DFT results

With PBEsol, we obtain for LiCaZrAu in F-43m a cell volume per atom of 20.7 Å³/atom.
With SevenNet-0 (machine-learned potential), we obtain for CuLa$_{2}$LiO$_{2}$S$_{2}$ in P-4m2, #115 a cell volume per atom of 17.3 Å³/atom.
With HSE06, we obtain for cubic Br$_{6}$Rb$_{2}$Sn a cell volume per atom of 36.0 Å³/atom.
Calculations on In7PAs6 in R3m (at 6 GPa) with r2SCAN+D3(BJ)-ATM yield a cell volume per atom of 25.6 Å³/atom.
With AM05, we obtain for CaKSb in P4/nmm, #129 a cell volume per atom of 38.4 Å³/atom.
When BP (F-43m) is measured, the volume is 11.68 Å³/atom (diffraction). Calculations on BP in P-6m2 with r2SCAN yield a cell volume per atom of 10.4 Å³/atom.
With r2SCAN, we obtain for AgAuSc in I4mm, #107 (-1% uniaxial strain along [110]) a cell volume per atom of 18.3 Å³/atom.
Calculations on Zr2PdGe in P4/mmm with rev-vdW-DF2 yield a cell volume per atom of 18.5 Å³/atom.
With vdW-DF3-opt1, we obtain for As$_{4}$Se$_{3}$ in R-3m, #166 (at 6 GPa) a cell volume per atom of 20.4 Å³/atom.
Calculations on PbSH2 in Cm with rev-vdW-DF2 yield a cell volume per atom of 22.6 Å³/atom.
Calculations on ordered SrMgSi$_{0.5}$Ge$_{0.5}$ in Pmc2$_{1}$, #26 with MACE-MPA-0 (machine-learned potential) yield a cell volume per atom of 25.7 Å³/atom.
With WC, we obtain for KNaS in P6$_{3}$/mmc, #194 a cell volume per atom of 24.9 Å³/atom.
With PBEsol, we obtain for At$_{2}$Br$_{3}$Cl$_{3}$Fr$_{3}$I in Cm, #8 a cell volume per atom of 38.3 Å³/atom.
With r2SCAN+D3(BJ)+SOC, we obtain for As$_{2}$Ga$_{6}$N$_{3}$P in P31m, #157 a cell volume per atom of 16.1 Å³/atom.
Calculations on ordered InAs$_{0.5}$Sb$_{0.5}$ in P3m1, #156 with LDA yield a cell volume per atom of 30.1 Å³/atom.
Calculations on ordered AuBr$_{0.5}$I$_{0.5}$ in P-42$_{1}$m, #113 (at 2 GPa) with rVV10 yield a cell volume per atom of 28.4 Å³/atom.